Computed values

tetradymite-type Bi2Se2Te (+3.6% shear strain between [1-100] and [11-20]) was studied in rVV10 (remark: without LO-TO splitting), where its highest-frequency Γ mode without LO–TO splitting equals 159 cm^-1. Experiment gives unstrained Bi2Se2Te (rhombohedral tetradymite-type, R-3m) a highest zone-centre phonon of 159 cm⁻¹ (300 K, polarised micro-Raman).
Within DFT (PBEsol), zinc-blende mercury selenide (remark: without LO-TO splitting) is found to have a highest-frequency Γ mode without LO–TO splitting of 124 cm^-1. In the lab, it shows a highest zone-centre phonon of 133 cm⁻¹ (90 K, Raman scattering).
B2NP (P-4m2, #115) was studied in r2SCAN meta-GGA (remark: without LO-TO splitting), where its highest-frequency Γ mode without LO–TO splitting equals 987 cm^-1.
BaSr2SnC (P4/mmm, #123) was studied in HSE06 hybrid DFT (remark: without LO-TO splitting), where its highest-frequency Γ mode without LO–TO splitting equals 383 cm^-1.
Within r2SCAN meta-GGA, columbite-type tin dioxide (+2.4% biaxial strain in the (001) plane, other dimensions held) (remark: without LO-TO splitting) is found to have a highest-frequency Γ mode without LO–TO splitting of 689 cm^-1. In experiments on unstrained SnO2 (rutile, P42/mnm), the highest zone-centre phonon is 782 cm⁻¹ (single crystal, B2g, Raman active).
Within PET-OMAD-S (machine-learned potential), indium phosphate (InPO4) (I4_1/amd, #141) (remark: without LO-TO splitting) is found to have a highest-frequency Γ mode without LO–TO splitting of 1028 cm^-1.
copper(I) tetrabromoaluminate (CuAlBr4) (I-4, #82) (on the lattice of CuAlCl4) was studied in PBEsol0 (remark: without LO-TO splitting), where its highest-frequency Γ mode without LO–TO splitting equals 412 cm^-1.
B2PSb (P-4m2, #115) (on the lattice of B2PAs) was studied in DFT (PBEsol) (remark: without LO-TO splitting), where its highest-frequency Γ mode without LO–TO splitting equals 801 cm^-1.
Within MACE-MPA-0+D3(BJ) (machine-learned potential), Hf2ZrS3Se3 (P3m1, #156) (at 2 GPa) (remark: without LO-TO splitting) is found to have a highest-frequency Γ mode without LO–TO splitting of 329 cm^-1.
InGaBi2 (Pmm2, #25) was studied in PET-MAD-S 1.6 (machine-learned potential) (remark: without LO-TO splitting), where its highest-frequency Γ mode without LO–TO splitting equals 126 cm^-1.
Cu2P (Fm-3m, #225) was studied in DFT-LDA (remark: without LO-TO splitting), where its highest-frequency Γ mode without LO–TO splitting equals 302 cm^-1.
sulfuric acid (H2SO4) (C2/c, #15) was studied in rVV10 (remark: without LO-TO splitting), where its highest-frequency Γ mode without LO–TO splitting equals 3070 cm^-1.
Ag2SbAlTe4 (I-4, #82) was studied in r2SCAN meta-GGA (remark: without LO-TO splitting), where its highest-frequency Γ mode without LO–TO splitting equals 286 cm^-1.
Within HSE06 hybrid DFT, Ta2WNi (P4/mmm, #123) (remark: without LO-TO splitting) is found to have a highest-frequency Γ mode without LO–TO splitting of 213 cm^-1.
Within HSE06 hybrid DFT, BaMgAlSn2 (I-4m2, #119) (remark: without LO-TO splitting) is found to have a highest-frequency Γ mode without LO–TO splitting of 245 cm^-1.
Cu3ZnGa2 (P4/mmm, #123) (on the lattice of Ir3ZnGa2) was studied in PET-OMat-S (machine-learned potential) (remark: without LO-TO splitting), where its highest-frequency Γ mode without LO–TO splitting equals 160 cm^-1.